ScTlSSe (P-6m2) by DFT-PBEsol (remark: without LO-TO splitting) → ω<sub>max</sub>(Γ) 329 1/cm
InGa<sub>3</sub>Te<sub>3</sub>Se (P3m1) by PET-OMat-S+D3(BJ) (machine-learned potential) (remark: without LO-TO splitting) → ω<sub>max</sub>(Γ) 278 1/cm
Ga<sub>4</sub>P<sub>3</sub>As (P3m1) by DFT-r2SCAN (remark: without LO-TO splitting) → ω<sub>max</sub>(Γ) 382 1/cm
PtCo<sub>4</sub>Pd (P2/m) by DFT-PBEsol (remark: without LO-TO splitting) → ω<sub>max</sub>(Γ) 302 1/cm
SrCO3 (Imm2) by DFT-r2SCAN (remark: without LO-TO splitting) → ω<sub>max</sub>(Γ) 1457 1/cm [measured: SrCO3 (Pnma): highest zone-centre phonon = 1546 cm⁻¹ (298 K, Raman spectroscopy)]
YScSn (P4/nmm) by MACE-MPA-0 (machine-learned potential) (remark: without LO-TO splitting) → ω<sub>max</sub>(Γ) 199 1/cm
La<sub>2</sub>Ag<sub>2</sub>Al (Immm) by DFT-r2SCAN (remark: without LO-TO splitting) → ω<sub>max</sub>(Γ) 237 1/cm
B2 NiAl (Pm-3m), under uniaxial strain of -1% in the [110] direction by PET-MAD-S 1.6 (machine-learned potential) (remark: without LO-TO splitting) → ω<sub>max</sub>(Γ) 310 1/cm
Pb<sub>2</sub>ZnI<sub>6</sub> (P-31m), lattice parameters set to Pb<sub>2</sub>CdI<sub>6</sub> values by r2SCAN+D3(BJ) (remark: without LO-TO splitting) → ω<sub>max</sub>(Γ) 123 1/cm
K<sub>5</sub>H<sub>4</sub>Cl (Immm), lattice parameters set to Rb<sub>5</sub>H<sub>4</sub>Cl values by SOGGA (remark: without LO-TO splitting) → ω<sub>max</sub>(Γ) 620 1/cm
TaAs (I4<sub>1</sub>md) by DFT-r2SCAN (remark: without LO-TO splitting) → ω<sub>max</sub>(Γ) 258 1/cm [measured: highest zone-centre phonon = 261 cm⁻¹ (at room temperature, by polarised Raman scattering, on a single crystal)]
chalcopyrite ZnGeAs<sub>2</sub>, +3.6% equibiaxial strain in (110), other strain components zero by DFT-PBEsol (remark: without LO-TO splitting) → ω<sub>max</sub>(Γ) 250 1/cm [measured: unstrained ZnGeAs2 (I-42d): highest zone-centre phonon = 276 cm⁻¹ (room-temperature micro-Raman)]
InAlCl<sub>6</sub> (C2), biaxial ε<sub>∥</sub> = -0.5%, (001) plane by HSE06+D3 (remark: without LO-TO splitting) → ω<sub>max</sub>(Γ) 382 1/cm
Nb4Ag3 (P6/mmm) by MACE-MPA-0 (machine-learned potential) (remark: without LO-TO splitting) → ω<sub>max</sub>(Γ) 250 1/cm
β-MoGe2 (I4/mmm), -1.2% uniaxial strain along [100] by PET-MAD-S 1.6 (machine-learned potential) (remark: without LO-TO splitting) → ω<sub>max</sub>(Γ) 251 1/cm
LiYNiSi (F-43m), on the lattice of LiYPdSi by DFT-PBEsol (remark: without LO-TO splitting) → ω<sub>max</sub>(Γ) 359 1/cm